Calculations on CoMn$_3$N$_4$ (C2/m) with r2SCAN, quasi-harmonic to first order yield a r2SCAN-calculated average linear thermal expansivity at T = 300 K of 10.0 ×10⁻⁶ K⁻¹, a linear thermal expansivity α averaged from 300 K to 1000 K using the r2SCAN meta-GGA of 11.8 ×10⁻⁶ K⁻¹, a mode-averaged Grüneisen parameter at 300 K calculated with the r²SCAN functional of 1.81 and a constant-volume thermal pressure coefficient at 300 K from the r2SCAN functional of 6.97 MPa/K. With r2SCAN, quasi-harmonic to first order, we obtain for Cu3Ti-type Cu$_3$Sn a r2SCAN-calculated average linear thermal expansivity at T = 300 K of 19.3 ×10⁻⁶ K⁻¹, a mode-averaged Grüneisen parameter at 300 K calculated with the r²SCAN functional of 2.43 and a constant-volume thermal pressure coefficient at 300 K from the r2SCAN functional of 6.92 MPa/K. Experiment gives it a linear thermal expansion coefficient of 19 10⁻⁶/K (polycrystal, 293 K, push-rod dilatometry from -50 to 200 C). Calculations on Li$_4$ZnGa$_2$ (Cmcm) with r2SCAN, quasi-harmonic to first order yield a r2SCAN-calculated average linear thermal expansivity at T = 300 K of 29.6 ×10⁻⁶ K⁻¹, a mode-averaged Grüneisen parameter at 300 K calculated with the r²SCAN functional of 1.39 and a constant-volume thermal pressure coefficient at 300 K from the r2SCAN functional of 3.46 MPa/K. With r2SCAN, quasi-harmonic to first order, we obtain for PdAg (P63/mmc) a r2SCAN-calculated average linear thermal expansivity at T = 300 K of 14.7 ×10⁻⁶ K⁻¹, a linear thermal expansivity α averaged from 300 K to 1000 K using the r2SCAN meta-GGA of 15.2 ×10⁻⁶ K⁻¹, a mode-averaged Grüneisen parameter at 300 K calculated with the r²SCAN functional of 2.41 and a constant-volume thermal pressure coefficient at 300 K from the r2SCAN functional of 6.10 MPa/K. With r2SCAN, quasi-harmonic to first order, we obtain for germanium nitride (Ge$_3$N$_4$) (P$\bar{4}$3m) a r2SCAN-calculated average linear thermal expansivity at T = 300 K of 2.9 ×10⁻⁶ K⁻¹, a linear thermal expansivity α averaged from 300 K to 1000 K using the r2SCAN meta-GGA of 4.5 ×10⁻⁶ K⁻¹, a mode-averaged Grüneisen parameter at 300 K calculated with the r²SCAN functional of 0.64 and a constant-volume thermal pressure coefficient at 300 K from the r2SCAN functional of 1.49 MPa/K. Calculations on Na$_7$Sr$_8$Mg$_9$ (R$\bar{3}$m) with r2SCAN, quasi-harmonic to first order yield a r2SCAN-calculated average linear thermal expansivity at T = 300 K of 27.2 ×10⁻⁶ K⁻¹, a mode-averaged Grüneisen parameter at 300 K calculated with the r²SCAN functional of 1.21 and a constant-volume thermal pressure coefficient at 300 K from the r2SCAN functional of 1.38 MPa/K. Calculations on ScSbO$_4$ (Pnc2) with r2SCAN, quasi-harmonic to first order yield a r2SCAN-calculated average linear thermal expansivity at T = 300 K of 4.2 ×10⁻⁶ K⁻¹, a linear thermal expansivity α averaged from 300 K to 1000 K using the r2SCAN meta-GGA of 5.7 ×10⁻⁶ K⁻¹, a mode-averaged Grüneisen parameter at 300 K calculated with the r²SCAN functional of 0.89 and a constant-volume thermal pressure coefficient at 300 K from the r2SCAN functional of 2.30 MPa/K. With r2SCAN, quasi-harmonic to first order, we obtain for CsB2C12 (P6/m) a r2SCAN-calculated average linear thermal expansivity at T = 300 K of 9.3 ×10⁻⁶ K⁻¹, a linear thermal expansivity α averaged from 300 K to 1000 K using the r2SCAN meta-GGA of 10.5 ×10⁻⁶ K⁻¹, a mode-averaged Grüneisen parameter at 300 K calculated with the r²SCAN functional of 0.66 and a constant-volume thermal pressure coefficient at 300 K from the r2SCAN functional of 0.70 MPa/K. Calculations on DyMg$_2$Zn (F$\bar{4}$3m) with r2SCAN, quasi-harmonic to first order yield a r2SCAN-calculated average linear thermal expansivity at T = 300 K of 17.1 ×10⁻⁶ K⁻¹, a linear thermal expansivity α averaged from 300 K to 1000 K using the r2SCAN meta-GGA of 17.8 ×10⁻⁶ K⁻¹, a mode-averaged Grüneisen parameter at 300 K calculated with the r²SCAN functional of 1.43 and a constant-volume thermal pressure coefficient at 300 K from the r2SCAN functional of 2.63 MPa/K. With r2SCAN, quasi-harmonic to first order, we obtain for Zn2Sc2O5 (R3m) a r2SCAN-calculated average linear thermal expansivity at T = 300 K of 5.8 ×10⁻⁶ K⁻¹, a linear thermal expansivity α averaged from 300 K to 1000 K using the r2SCAN meta-GGA of 7.3 ×10⁻⁶ K⁻¹, a mode-averaged Grüneisen parameter at 300 K calculated with the r²SCAN functional of 1.03 and a constant-volume thermal pressure coefficient at 300 K from the r2SCAN functional of 2.74 MPa/K. Calculations on monoclinic gallium(III) oxide with r2SCAN, quasi-harmonic to first order yield a r2SCAN-calculated average linear thermal expansivity at T = 300 K of 5.1 ×10⁻⁶ K⁻¹, a linear thermal expansivity α averaged from 300 K to 1000 K using the r2SCAN meta-GGA of 6.6 ×10⁻⁶ K⁻¹, a mode-averaged Grüneisen parameter at 300 K calculated with the r²SCAN functional of 0.95 and a constant-volume thermal pressure coefficient at 300 K from the r2SCAN functional of 2.74 MPa/K. Experimentally, it has a linear thermal expansion coefficient of 7 10⁻⁶/K. Calculations on Pt$_6$Si$_5$ (P2$_1$/m) with r2SCAN, quasi-harmonic to first order yield a r2SCAN-calculated average linear thermal expansivity at T = 300 K of 8.8 ×10⁻⁶ K⁻¹, a linear thermal expansivity α averaged from 300 K to 1000 K using the r2SCAN meta-GGA of 9.4 ×10⁻⁶ K⁻¹, a mode-averaged Grüneisen parameter at 300 K calculated with the r²SCAN functional of 2.07 and a constant-volume thermal pressure coefficient at 300 K from the r2SCAN functional of 5.08 MPa/K.